With DFT (PBEsol), we obtain for trigonal Ge3SSeTe in P3m1, trigonal a volume of 22.4 Å³/atom.

Calculations on trigonal RhAl2Ni in P3m1, trigonal with PET-OMat-S (machine-learned potential) yield a shear modulus (Hill average) of 64.02 GPa, a Young's modulus (Hill average) of 166.8 GPa, an elastic constant C11 of 211.2 GPa, an elastic constant C12 of 89.57 GPa, an elastic constant C13 of 92.69 GPa and an elastic constant C33 of 317.9 GPa.

Calculations on monoclinic Si2GeSb4 in P2_1/m, monoclinic with DFT (PBE) yield a lattice constant a of 11.01 Å, a lattice constant b of 4.116 Å, a lattice constant c of 11.11 Å, a density of 4.424 g/cm³, a mean distance to the nearest neighbour of 2.666 Å and a β of the conventional cell of 113.3 °.

Calculations on HfZrNb2O8 in P422 with DFT (PBE) yield a density of states within about 0.4 eV of the Fermi level of 0.537 states/eV per atom.

With DFT (PBEsol), we obtain for ScF3 in R-3c (remark: without LO-TO splitting) a highest zone-center phonon of 637 cm-1. Experimentally, ScF3 (Pm-3m) has a highest zone-centre phonon of 520 cm⁻¹ (powder, infrared absorption band).

With DFT (PBEsol), we obtain for TaVMoO8 in Cm (-4.5% biaxial strain in the (100) plane) a volume of 12.5 Å³/atom.

With DFT (PBEsol), we obtain for orthorhombic Al2SnO5 in Cmcm, orthorhombic a volume of 11.0 Å³/atom.

Calculations on Zr2Ge2PF in P4mm with PET-MAD-S 1.6 (machine-learned potential) yield a volume of 17.0 Å³/atom.

With rSCAN, we obtain for tetragonal PbSiGe2 in P-4m2, tetragonal ((001) plane strained biaxially by -1%) a density of states within about 0.2 eV of the Fermi level of 0.062 states/eV per atom.

With DFT (PBEsol), we obtain for hexagonal MnS (manganese monosulfide) in P6_3/mmc, hexagonal (at 2 GPa) a magnetic moment of 0.98 μB/atom.

Calculations on MgZnSe2 in R-3m (-1% uniaxial strain along [0001]) with PET-OMat-S (machine-learned potential) (remark: without LO-TO splitting) yield a highest zone-center phonon of 255 cm-1.

With PBE+D3(BJ), we obtain for trigonal NbMo3S7Se in P3m1, trigonal a volume of 17.9 Å³/atom.

With r2SCAN meta-GGA, we obtain for ScRe2 in P63/mmc a calculated band gap of 0.00 eV. Measurements on it find a band gap of 0 eV (MgZn2 type, a metal, no gap).

With DFT (PBE), we obtain for CuZrN2 in R-3m a density of 6.791 g/cm³, a mean distance to the nearest neighbour of 2.227 Å, a lattice constant a of 3.272 Å, a lattice constant c of 14.47 Å and a mean distance from the Cu site to its 6 nearest neighbours of 2.269 Å.

Calculations on hexagonal Ga2PCl in P-6m2, hexagonal with HSE06@PBE yield a calculated band gap of 1.52 eV.

With DFT (PBE), we obtain for monoclinic Hg2ZnSSe2 in Cm, monoclinic (lattice parameters set to Cd2ZnSSe2 values) a mean distance to the nearest neighbour of 2.468 Å and a mean distance from the Hg site to its 4 nearest neighbours of 2.646 Å.

With vdW-DF-C09, we obtain for cubic CoCu in Pm-3m, cubic (remark: doubtful: it includes the strain energy of another functional's geometry) a formation energy of 0.27 eV/atom.

With DFT (PBE), we obtain for a 2D sheet of Zr3VS8 (remark: doubtful: it includes the strain energy of another functional's geometry) a formation energy of -1.34 eV/atom.

With HSE06@PBE, we obtain for Si3Ge3N8 in C2 a calculated band gap of 4.47 eV.

Calculations on Hf5NbN6 in P-3m1 (-1% biaxial strain in the (0001) plane) with r2SCAN meta-GGA yield a strain normal to the (0001) plane of 0.879 %.

With rVV10, we obtain for monoclinic Cu3PS4 (copper(I) tetrathiophosphate) in Pm, monoclinic ((001) plane strained biaxially by -0.8%) a calculated band gap of 0.00 eV.

Calculations on monoclinic ZrVTi2Ge2Si6 in C2, monoclinic with PET-OMat-S (machine-learned potential) yield a lowest optical phonon at the zone centre (negative if imaginary) of 138.2 cm⁻¹.

Calculations on monoclinic Sb2FeAlO6 in C2/m, monoclinic with WC yield a density of states within about 0.2 eV of the Fermi level of 0.299 states/eV per atom and a spin polarisation near the Fermi level of -62.56 %.

With rSCAN, we obtain for tetragonal Al4P3As in I-42m, tetragonal ((001) plane strained biaxially by +0.5%) a hole mass (harmonic mean over directions) of 0.390 m_e, an energy relative to the unstrained cell of 0.419 meV/atom and a mean in-plane stress, positive in tension of 0.664 GPa.